First-principles data

When Ni4PdCo (space group Cmmm, no. 65) (+2.25% biaxial strain in the (001) plane, other dimensions held) is calculated with PBEsol, the electronic DOS in a window of about ±0.2 eV centered on the Fermi energy is 1.453 states/eV per atom, the spin polarization near the Fermi level is -79.54 %, the largest local magnetic moment (spin contribution) is 1.906 Bohr magnetons, the E(ε) − E(0) is 16.12 meV/atom and the avg. in-plane stress (+ = tension) is 9.613 GPa.
When ordered Zr0.5Ti0.5Te2 (space group C2/m, no. 12) (+2.4% uniaxial strain along [100]) is calculated with mBEEF, the electronic DOS in a window of about ±0.2 eV centered on the Fermi energy is 0.313 states/eV per atom.
When Bi2Mn2Ca (space group P-3m1, no. 164) is calculated with PBEsol (remark: not the ground state), the electronic DOS in a window of about ±0.2 eV centered on the Fermi energy is 1.186 states/eV per atom, the spin polarization near the Fermi level is -51.04 % and the largest local magnetic moment (spin contribution) is 4.010 Bohr magnetons. When Bi2Mn2Ca (P-3m1) is measured, the ordered moment is 3.85 μB (trigonal CaAl2Si2-type, for Mn, neutron diffraction).
When Au5Cr (space group Cmmm, no. 65) (on the lattice of WAu5) is calculated with PBEsol, the electronic DOS in a window of about ±0.2 eV centered on the Fermi energy is 0.401 states/eV per atom, the spin polarization near the Fermi level is 3.38 % and the largest local magnetic moment (spin contribution) is 3.646 Bohr magnetons.
We ran r2SCAN on GaAlTl2S4 (space group I-42m, no. 121) and found that its electronic DOS in a window of about ±0.2 eV centered on the Fermi energy is 0.092 states/eV per atom.
When Sc2SbTe (space group R-3m, no. 166) is calculated with LDA, the electronic DOS in a window of about ±0.2 eV centered on the Fermi energy is 0.498 states/eV per atom and the mean magnitude of the group velocity on the Fermi surface is 5.114 10⁵ m/s.
When NiTiSi2 (space group P4/nmm, no. 129) is calculated with LDA (VWN), the electronic DOS in a window of about ±0.2 eV centered on the Fermi energy is 0.721 states/eV per atom.
We ran rVV10 on NbCdI4 (space group C2/m) and found that its electronic DOS in a window of about ±0.2 eV centered on the Fermi energy is 0.749 states/eV per atom, its G_Hill is 11.08 GPa, its VRH Young's modulus is 28.22 GPa and its ν_H is 0.273.
When ZnNiPtTi (space group I-4m2, no. 119) (-2.25% uniaxial strain along [100]) is calculated with LDA (remark: doubtful: the average over energy may be far from the value at the Fermi level itself, and can even change the other way), the electronic DOS in a window of about ±0.2 eV centered on the Fermi energy is 0.660 states/eV per atom.
We ran HSE06 on In4NAs3 (space group P3m1, no. 156) (at 6 GPa) and found that its electronic DOS in a window of about ±0.2 eV centered on the Fermi energy is 0.049 states/eV per atom.
We ran r²SCAN+SOC on Mo3V5 (space group P4/mmm, no. 123) and found that its electronic DOS in a window of about ±0.2 eV centered on the Fermi energy is 1.043 states/eV per atom.
We ran rev-vdW-DF2 on AgPdZn3 (space group C2/c, no. 15) (at 2.5 GPa) and found that its electronic DOS in a window of about ±0.2 eV centered on the Fermi energy is 0.282 states/eV per atom.
When Ni2SrAs2 (space group I4/mmm, no. 139) is calculated with PBEsol+SOC, the electronic DOS in a window of about ±0.2 eV centered on the Fermi energy is 0.647 states/eV per atom.
We ran HSE06 on AlB2 (space group P6/mmm, no. 191) (+1% uniaxial strain along [0001], other dimensions held) and found that its electronic DOS in a window of about ±0.2 eV centered on the Fermi energy is 0.110 states/eV per atom, its E(ε) − E(0) is 0.956 meV/atom and its uniaxial stress (tension positive) is 3.626 GPa.
When Pd2ReTi3 (space group P4/mmm, no. 123) is calculated with OFR2, the electronic DOS in a window of about ±0.2 eV centered on the Fermi energy is 0.947 states/eV per atom.
We ran PBEsol on HfSi (space group Cmcm) and found that its electronic DOS in a window of about ±0.2 eV centered on the Fermi energy is 0.251 states/eV per atom, its direction-averaged ω_p is 3.828 eV and its directionally averaged resistivity–mean free path product is 22.78 10⁻¹⁶ Ω m².